Simulation summary

1. Ni3Ti-type HfPd3: BEEF-vdW, with its ensemble's spread formation energy from the elements -0.8 eV/atom [experiment: formation enthalpy = -354 kJ/mol (powder, direct synthesis calorimetry)]
2. Li2Pt3B (P4332): r2SCANh formation energy from the elements -0.6 eV/atom